Simulation summary

I4 Si1 (Pa-3, no. 205) was studied in HSEsol, where its formation energy equals -0.42 eV per atom. In the lab, I4 Si1 (Pa-3) shows a formation enthalpy of -199.2 kJ/mol (298 K).
Within optB88-vdW, monoclinic TaNi<sub>3</sub> is found to have a formation energy of -0.38 eV per atom.
T′-Nd2CuO4 (I4/mmm) was studied in hybrid DFT (HSE06), where its formation energy equals -2.68 eV per atom.
Ga2 Ru1 (Fddd, no. 70) was studied in DFT (r2SCAN), where its formation energy equals -0.44 eV per atom. When it is measured, the formation enthalpy is -123 kJ/mol (powder, high-temperature direct synthesis calorimetry).
Within RPA, B1 Pt2 (P6<sub>3</sub>/mmc, no. 194) (using the r²SCAN-relaxed structure) is found to have a formation energy of -0.16 eV per atom.
Within revPBE+D3, wurtzite CdSe (P63mc) is found to have a formation energy of -0.51 eV per atom. Experimentally, it has a formation enthalpy of -136.6 kJ/mol (α, 298.15 K, emf).
CaSnO3 (Pnma) was studied in B3LYP, where its formation energy equals -2.37 eV per atom.
Within DFT (PBEsol), Ba2 Bi1 In1 Se5 (Cmc2<sub>1</sub>, no. 36) is found to have a formation energy of -1.23 eV per atom.